Calculated properties

CsK3S2 (space group P-4m2)
functional: DD-RSH-CAM
calculated direct gap Eg,dir: 4.282 eV

elemental phosphorus (P) (space group Amm2)
functional: revPBE0
calculated direct gap Eg,dir: 2.566 eV
experiment: P (black phosphorus (orthorhombic), Cmce): band gap = 0.33 eV (4.4 K, scanning tunneling spectroscopy)

ScKF4 (space group P4/mmm)
functional: DD-PBE0
calculated direct gap Eg,dir: 10.86 eV

K2PtS2 (space group Cmc21), P = 3 GPa
functional: DD-r²SCANH
calculated direct gap Eg,dir: 3.490 eV

GeSi2 (space group I41/amd)
functional: HSE12s
calculated direct gap Eg,dir: 1.027 eV

BeZn3S2Se2 (space group Cmm2)
functional: DD-PBE0
calculated direct gap Eg,dir: 3.373 eV

InAlP2 (space group R3m)
functional: M11
calculated direct gap Eg,dir: 7.027 eV
experiment: Al0.5In0.5P (alloy, F-43m): smallest direct gap = 2.69 eV (film, 5 K)

BaMgPF (space group P4/nmm), lattice parameters set to BaMgAsF values
functional: MS-PBEl
calculated direct gap Eg,dir: 2.127 eV

Ga3P2As (space group P63mc)
functional: DFT-LDA
calculated direct gap Eg,dir: 0.924 eV

LiLuNiSn (space group F-43m), ε_biax = +2% in the (001) plane, all other strains zero
functional: HSE
calculated direct gap Eg,dir: 0.991 eV
energy difference ΔE with respect to the unstrained lattice: 8.497 meV per atom
average in-plane stress (tensile positive): 3.880 GPa

ramsdellite-type titanium(IV) oxide, P = 5 GPa
functional: SCAN+rVV10
calculated direct gap Eg,dir: 3.161 eV
experiment: TiO2 (anatase, I41/amd) at ambient pressure: smallest direct gap = 3.98 eV (experiment quoted from earlier work)

cubic VFeSb, uniaxial strain ∥ [001]: +1%
functional: GW (G0W0@PBEsol)
calculated direct gap Eg,dir: 0.936 eV